- rhombohedral SbAs7 (No. 160): r2SCAN+rVV10 density 5.73 g/cm³, energy above competing phases 19 meV/atom, cohesive energy 3.01 eV/atom, states at Fermi level 0.10 per eV per atom
- RbIrF7 (R3): r2SCAN magnetic moment 0.3 μB/atom
- orthorhombic HgAuTeI (No. 24): r2SCAN+rVV10 density 7.88 g/cm³, cohesive energy 2.26 eV/atom
- CdAl2Se4 (R-3m): HSEsol calculated band gap 1.5 eV [experiment: CdAl2Se4 (I-4): band gap 3.08 eV (13 K, optical energy gap)]
- rhombohedral TlCN (No. 160): r2SCAN+rVV10 formation energy 0.4 eV/atom
- trigonal LiEuCu2P2 (No. 164): r2SCAN bulk modulus 87 GPa
- rhombohedral Fe2Co2Ga (No. 166): r2SCAN volume 12 Å³/atom
- rhombohedral Li2IrGa (No. 166): r2SCAN magnetic moment 0.0 μB/atom
- Be4As2Te (I-4m2): r2SCAN+rVV10 magnetic moment 0.0 μB/atom
- tetragonal Ba4MgSb2Te2 (No. 115): HSE06 formation energy -1.5 eV/atom
- rhombohedral Ag3BS3 (No. 146): r2SCANh calculated band gap 1.9 eV
- tetragonal Pt3Sb (No. 139): PBE density 17.03 g/cm³, energy above competing phases 36 meV/atom, cohesive energy 5.01 eV/atom, states at Fermi level 0.16 per eV per atom
- diamond cubic Si (Fd-3m): r2SCAN+rVV10 density 2.32 g/cm³, energy above competing phases 0 meV/atom, cohesive energy 4.82 eV/atom [experiment: density 2.33 g/cm³ (cubic, 298 K), cohesive energy 4.63 eV per atom (experimental)]
- tetragonal TlInS2 (thallium indium disulfide) (No. 119): r2SCAN formation energy -0.7 eV/atom
- monoclinic ordered Cs0.5Na0.5FeO2 (No. 7): r2SCAN density 4.13 g/cm³, energy above competing phases 52 meV/atom, cohesive energy 4.54 eV/atom
- LiNbO3-type lead nickelate: r2SCAN linear response, Monte Carlo Néel temperature by linear response 239 K
- orthorhombic Fe2GeN3 (No. 20): r2SCAN calculated least direct gap 0.39 eV
- orthorhombic ZnGeF6 (zinc hexafluorogermanate) (No. 43): HSE06 magnetic moment 0.0 μB/atom
- hexagonal NaZnSb (sodium zinc antimonide) (No. 194), element: Na: PBEsol, harmonic lowest optical phonon at Γ (negative if imaginary) by PBEsol -19 cm⁻¹, highest phonon at Γ without the LO shift by PBEsol 221 cm⁻¹, lowest phonon among the waves that double the cell (negative if imaginary) by PBEsol 27 cm⁻¹, most imaginary phonon (negative, or 0 if there is none) by PBEsol -19 cm⁻¹, top of the phonon spectrum by PBEsol 235 cm⁻¹
- orthorhombic ThSe2S (No. 62): r2SCAN volume 29 Å³/atom
- orthorhombic Ba5PdCd2 (No. 69): r2SCAN formation energy -0.3 eV/atom
- cubic NaMgPdH6 (No. 216): r2SCAN volume 9 Å³/atom
- cubic HfZn (No. 221): r2SCAN volume 18 Å³/atom
- monoclinic Na3MoS3 (No. 12): r2SCAN magnetic moment 0.0 μB/atom
- orthorhombic LiCrO2 (lithium chromium oxide) (No. 59): r2SCAN+U lead of parallel spins with both orders on one structure -30.6 meV per magnetic atom, change of the lead of parallel spins for each 1% more volume 2.94 meV per magnetic atom, excess volume of parallel spins over the opposed order 0.97 %, size of the moments with parallel spins over that in the opposed order 1.02, share of the antiparallel order's lead that 1% more volume takes away 9.6 %, lead of the antiparallel order, with both orders on one structure 31 meV per magnetic atom
- tetragonal CoF3 (cobalt trifluoride) (No. 88): r2SCAN+U density 2.90 g/cm³, energy above competing phases 27 meV/atom [experiment: CoF3 (phase not stated): density 3.88 g/cm³ (hexagonal crystals)]
- monoclinic DyFeGe2 (No. 11): r2SCAN density 8.33 g/cm³, energy above competing phases 83 meV/atom, states at Fermi level 0.47 per eV per atom
- cubic MgZrCo4 (No. 216): PBE density 7.25 g/cm³, energy above competing phases -44 meV/atom, cohesive energy 4.86 eV/atom, states at Fermi level 1.16 per eV per atom
- BeV2O2F2 (I41md): r2SCAN+U largest atomic moment 2.08 μB, magnetisation 0.00 T, lead of parallel spins over the best other order -298.3 meV per magnetic atom
- tetragonal TiMn2Au2 (No. 139): r2SCAN magnetic moment 0.0 μB/atom
- KSn2Cl5 (I4/mcm): HSE06 calculated least direct gap 3.84 eV
- hexagonal CsCl (cesium chloride) (No. 187): HSE06 calculated least direct gap 6.23 eV [experiment: CsCl (Pm-3m): band gap 8.1 eV]